hexagonal WSi2 [P6222] by PET-MAD-S 1.6+D3(BJ) (machine-learned potential) => mean atomic volume 13.1 Å³/atom [experiment: WSi2 (I4/mmm): volume = 13.48 Å³/atom (diffraction)]
Heusler AlCo₂Ti [Fm3̄m], -1% uniaxial strain along [110] by SevenNet-l3i5 (machine-learned potential) => mean atomic volume 12.4 Å³/atom
B2PSb [R3m] by r²SCAN => mean atomic volume 14.8 Å³/atom
cubic Ca2Sn [Fm-3m], +1% uniaxial strain along [001] by PET-OMat-S+D3(BJ) (machine-learned potential) => mean atomic volume 34.9 Å³/atom
MoGaB4 [P6/mmm] by OFR2 (remark: doubtful: it relaxed to a cell whose proportions differ from the given one's by over 8%) => mean atomic volume 10.1 Å³/atom
HfMoSi₄Ti₂ [Pm] by r2SCAN+SOC => mean atomic volume 15.0 Å³/atom
Al2S3 [Pbcn] by HSE => mean atomic volume 16.7 Å³/atom
As₃Ga₂In₂P [R3m], at 1 GPa by r²SCAN => mean atomic volume 24.6 Å³/atom
Ga₂MgN₄Si [I4̄2m] by r2SCAN+D3(BJ) => mean atomic volume 10.8 Å³/atom
CuPtW₂ [P4/mmm] by r²SCAN => mean atomic volume 14.6 Å³/atom
C₂Mo₄PSi [P6̄m2] by r²SCAN => mean atomic volume 12.7 Å³/atom
CaF₆Re [R3̄], +1% biaxial strain in the (11-20) plane by HSE => mean atomic volume 18.8 Å³/atom
ordered W₀.₅Mo₀.₅Pt₂ [P4/mmm], +2.4% uniaxial strain along [001] by EAM (force field) => mean atomic volume 15.6 Å³/atom
zinc-blende GaN [F-43m], +1% biaxial strain in the (110) plane by LAK => mean atomic volume 12.0 Å³/atom [experiment: unstrained GaN (P63mc): volume = 11.52 Å³/atom (diffraction)]
HfTa2N [P4/nmm] by r2SCAN+D3(BJ) => mean atomic volume 14.9 Å³/atom
Cl₆Li₂RbY [R3̄], at 2 GPa by SG4 => mean atomic volume 26.0 Å³/atom
Ir₂VZn [P4/mmm], -1% biaxial strain in the (001) plane by r²SCAN => mean atomic volume 13.6 Å³/atom
BrCl₃PdRb₂ [Amm2] by PET-MAD-S 1.6+D3(BJ) (machine-learned potential) => mean atomic volume 32.3 Å³/atom
Ca4Cu4As2BiSb [Imm2] by PET-OMat-S (machine-learned potential) => mean atomic volume 22.3 Å³/atom
CsRbHfCl2I4 [Cm] by MS0 => mean atomic volume 40.9 Å³/atom
AlB₂InP₃Sb [Pmm2] by HSE => mean atomic volume 18.4 Å³/atom
Cl₂CsCu₂I [P2₁/m] by vdW-DF-cx => mean atomic volume 27.4 Å³/atom
AgCdCuSiTe₄ [I4̄] by HSE => mean atomic volume 29.9 Å³/atom
Bf-BTi by SevenNet-l3i5 (machine-learned potential) => mean atomic volume 10.7 Å³/atom [experiment: BTi (Pnma): volume = 10.67 Å³/atom (diffraction)]